Computed values

Task: estimate the r²SCAN result for AlGa₃In₃P₇ in R3m, no. 160 (remark: without LO-TO splitting).
Answer: highest-frequency Γ mode without LO–TO splitting 454 cm-1

Task: estimate the MACE-MPA-0+D3(BJ) (machine-learned potential) result for AgCaSeCl in R3̄m, no. 166.
Answer: bulk modulus B 38 GPa

Task: estimate the BEEF-vdW result for Cu₂SrBaS₂F₂ in P4mm, no. 99 (remark: without LO-TO splitting).
Answer: highest-frequency Γ mode without LO–TO splitting 291 cm-1

Task: estimate the HSE result for ordered Sn₁.₅Ge₀.₅C in I4̄m2, no. 119.
Answer: volume per atom 19.5 Å³ per atom

Q: What does GGA-PBEsol give for CdYCsCl₆ in P312, no. 149?
A: The bulk modulus B is 15 GPa.

Task: estimate the SevenNet-l3i5 (machine-learned potential) result for Ni₃B in R3̄c, no. 167.
Answer: volume per atom 9.8 Å³ per atom
Experiment gives Ni3B (Pnma) a volume of 9.48 Å³/atom (293 K, diffraction).

Task: estimate the PET-OMat-S (machine-learned potential) result for CdSc4C2S in P-6m2.
Answer: volume per atom 17.2 Å³ per atom

Q: What does GAM give for PbHgSe₂ in P4̄m2, no. 115?
A: The volume per atom is 37.9 Å³ per atom.